Calculated properties

Ga4NP2As [Pm] / GAM / cell volume per atom: 19.4 Å^3/atom
Pb3Be3S2Se4 [Cm], +0.75% uniaxial strain along [010] / DFT (PBEsol) / cell volume per atom: 24.4 Å^3/atom
Pb3WO6 [Fm-3m] / DFT-LDA / cell volume per atom: 15.3 Å^3/atom
dizirconium silicide [I4/mcm], -0.75% strain applied along the [001] axis / rMS-RPBEl / cell volume per atom: 19.4 Å^3/atom; vs experimental value: unstrained Zr2Si (I4/mcm): volume = 19.39 Å³/atom (diffraction)
Mo2GaC MAX phase, +0.75% strain applied along the [11-20] axis / DFT (PBEsol) / cell volume per atom: 13.0 Å^3/atom
Ti2Ag2ZnF14 [C2/m] / DFT (r2SCAN) / cell volume per atom: 13.1 Å^3/atom
manganese dihydride [Fm-3m] / PET-OMat-S (machine-learned potential) / cell volume per atom: 6.2 Å^3/atom
HfCrAu6 [P4/mmm] / DFT (r2SCAN) (remark: not the ground state) / cell volume per atom: 17.8 Å^3/atom
Sb2Si3S9 [P6_3/m], (0001) plane strained biaxially by +1% / rev-vdW-DF2 / cell volume per atom: 25.8 Å^3/atom
Mo3Co2NiSi3 [P3m1], +2% uniaxial strain along [1-100] / HISS / cell volume per atom: 13.8 Å^3/atom
Cu2Ag3Sn [Cmmm] / PET-OMAD-S (machine-learned potential) (remark: doubtful: it relaxed to a cell whose proportions differ from the given one's by over 8%) / cell volume per atom: 15.8 Å^3/atom
AuIn2BiSe2 [I-4m2] / PET-MAD-S 1.6 (machine-learned potential) / cell volume per atom: 30.8 Å^3/atom
NbCo4Ti5 [P4/mmm] / DFT (PBEsol) / cell volume per atom: 13.4 Å^3/atom
Co5Ni3 [Cmmm] / DFT (r2SCAN) / cell volume per atom: 10.6 Å^3/atom
NaTbO2 [R-3m] / DFT (r2SCAN) / cell volume per atom: 14.0 Å^3/atom
Co2Ga2S5 [P6_3/mmc] / rev-vdW-DF2 / cell volume per atom: 17.4 Å^3/atom
AgSbS16F6 [C2/c], at 1.5 GPa / r2SCAN+D3(BJ)-ATM / cell volume per atom: 19.9 Å^3/atom; vs experimental value: AgSbS16F6 (C2/c) at ambient pressure: volume = 21.92 Å³/atom (diffraction)
Sr2LuInTe4 [P2/m] / DFT (r2SCAN) / cell volume per atom: 34.9 Å^3/atom
SnCd3Se4 [I4/mmm], (001) plane strained biaxially by -3% / DFT (PBEsol) / cell volume per atom: 22.3 Å^3/atom
Zr2Nb3Te4 [Cm] / DFT (r2SCAN) / cell volume per atom: 23.5 Å^3/atom
Au6In2SnSb [P-6m2] / PET-OMat-S (machine-learned potential) / cell volume per atom: 22.8 Å^3/atom
AgI3 [R-3m] / GFN1-xTB (tight binding) / cell volume per atom: 38.3 Å^3/atom
copper indium sulfide [P1] / DFT (r2SCAN) / cell volume per atom: 21.2 Å^3/atom; vs experimental value: CuInS2 (I-42d): volume = 21.04 Å³/atom (diffraction)
CdHgZn2Te4 [Pm] / WC / cell volume per atom: 30.8 Å^3/atom